DFT results

Formula  Symmetry  System  expt.  Method  Remark  Result
ordered Sb2Se1.5Te1.5  C2/m  2D sheet, 2 layers  -  SCAN  -  electron affinity (EA) 4.64 eV
Ge5Si  Imm2  (010) surface, 12.0 Å film, hydrogen-capped  -  PBE  -  VBM depth below vacuum 4.45 eV
Ca2N  R-3m  -  -  r2SCAN+rVV10  -  N(E) within ~0.2 eV of EF 0.268 states/eV per atom; average band velocity magnitude at EF 5.112 10⁵ m/s
In2Y3N5  R-3m  -  -  HSE06  -  computed max. energy gap near EF 2.518 eV; computed gap between the highest occupied and lowest unoccupied levels 2.518 eV
Cu2Ni  Immm  (001) surface, 11.2 Å film  -  WC  -  γ_surf 2.40 J m-2
Cu3Al  Pmmn  (100) surface, 4.2 Å film  -  LDA  doubtful: it includes the strain energy of another functional's geometry  γ_surf 1.70 J m-2
Ta2O5  Cmmm  (010) surface, 19.5 Å film  Ta2O5 (phase not stated): electron affinity 3.3 eV  RPBE  -  electron affinity (EA) 4.43 eV
RuNiAl3  I4mm  -  -  SevenNet-l3i5 (machine-learned potential)  -  single-crystal elastic constant C44 45.33 GPa
PdNiSi  Cm  As substituting for Si (next to 4 Ni and 5 Pd), 1 in 9  -  PBEsol  -  substitution energy E_sub 1.08 eV
BiSb3Te6  Cm  -  -  SevenNet-l3i5+D3(BJ) (machine-learned potential)  -  formation enthalpy -0.17 eV/atom
YNbO4  P21  -  YNbO4 (β-fergusonite, C2/c): density 5.57 g/cm³ (calculated from cell)  PBE  -  a-axis length 5.243 Å; cell parameter along the b axis 5.221 Å; unit-cell parameter c 5.427 Å; volumetric mass density 5.552 g/cm^3; ⟨dNN⟩ 2.018 Å; angle between the a and c axes of the conventional cell 98.31 degrees
Mo2WTa2  Fmmm  (010) surface, 9.1 Å film  -  PBEsol  -  γ_surf 2.97 J m-2
skippenite (Bi2Se2Te)  R-3m  -  Bi2Se2Te (alloy, R-3m): band gap 0.25 eV (ARPES at 10-80 K)  RPBE+D3  -  computed lowest direct band-gap energy E_dir 0.538 eV
ordered Ge0.5Si0.5P  Cm  2D sheet, 1 layer  -  PBE0@PBE  -  computed lowest direct band-gap energy E_dir 3.187 eV
ordered InAs0.5P0.25Sb0.25  P-42m  -  -  LDA  -  Hill shear modulus 26.45 GPa; VRH-averaged elastic modulus E 68.86 GPa; highest Gamma-point phonon wavenumber of the calculated cell 294.3 cm^-1; mixing enthalpy with respect to P-43m In4P3Sb and P-43m In4As3Sb 1.918 meV/atom; Poisson's ratio (Voigt–Reuss–Hill average) 0.301; empirical-model Hv 3.994 GPa
AlGaNP  P3m1  (11-20) surface, 7.0 Å film  -  LAK  -  electron affinity (EA) 3.94 eV
ordered WS1.5Se0.5  Pm  2D sheet, 1 layer  -  GLLB-SC  -  computed lowest direct band-gap energy E_dir 2.430 eV
Bi2Te3  -  neutral point defect Va(Bi) in a sheet, 35-atom cell, Bi-rich  -  PBEsol  -  defect formation energy 2.86 eV
wurtzite GaAs  P63mc  -  GaAs (zincblende, F-43m): formation enthalpy -74.1 kJ/mol (298.15 K)  PBE  -  formation enthalpy -0.34 eV/atom
Sr2HfZrO6  P21/c  (001) surface, 5.9 Å film  -  PBE  -  γ_surf 1.02 J m-2
GeS2  -  In substituting for Ge in a sheet, 8.33% In  -  LDA  -  workfunction 5.52 eV
In2SeS  P3m1  -  -  PBE+D3(BJ)  -  a-axis length 3.948 Å; unit-cell parameter c 16.26 Å; volumetric mass density 5.154 g/cm^3; ⟨dNN⟩ 2.592 Å; mean spacing of neighbouring layers 8.131 Å
NbWS4  Pmma  sheet, 2 layers  -  r2SCAN+rVV10  -  computed energy band gap 0.00 eV
In2CuAgS4  I-4  (100) surface, 11.2 Å film  -  HSE06  -  computed lowest direct band-gap energy E_dir 1.900 eV